| crystal | space group | system | theory | result | observed |
|---|---|---|---|---|---|
| NpPd2Si2 | I4/mmm | - | PBE | density 9.80 g/cm³; energy above competing phases -110 meV/atom; cohesive energy 4.96 eV/atom; states at Fermi level 1.28 per eV per atom | - |
| TeOF2 | P4_1 | - | r2SCAN+rVV10 | energy above competing phases -4 meV/atom | - |
| Sr2LuSbO6 | I4/m | - | r2SCAN | density 6.86 g/cm³; energy above competing phases 8 meV/atom; cohesive energy 5.69 eV/atom | Sr2LuSbO6 (cubic, Fm-3m): density = 6.9 g/cm³ |
| Sr2FeAlO5 | Ima2 | - | r2SCAN+U | volume 13 Å³/atom | - |
| WAs2 | C2/m | nonmagnetic calculation | r2SCAN+D4 | density 10.97 g/cm³; states at Fermi level 0.336 per eV per atom | - |
| Sc2Ti2B5C | P-3m1 | - | r2SCAN | formation energy -0.9 eV/atom | - |
| CsZnScTe3 | Cmcm | - | r2SCAN | net magnetic moment 0.0 μB/atom | - |
| KMnCl4 | P2_1/c | - | r2SCAN+U+rVV10 | formation energy -1.6 eV/atom | - |
| YPaO4 | R-3m | - | r2SCAN | formation energy -4.0 eV/atom | - |
| CsCaP3O9 | Pnma | - | r2SCAN+rVV10 | volume 17 Å³/atom | volume = 16.98 Å³/atom (293 K, diffraction) |
| Ca7N10 | C2/m | - | r2SCAN | net magnetic moment 0.0 μB/atom | - |
| KBaTe4 | I422 | - | r2SCAN | density 4.88 g/cm³; cohesive energy 3.04 eV/atom; states at Fermi level 0.231 per eV per atom | - |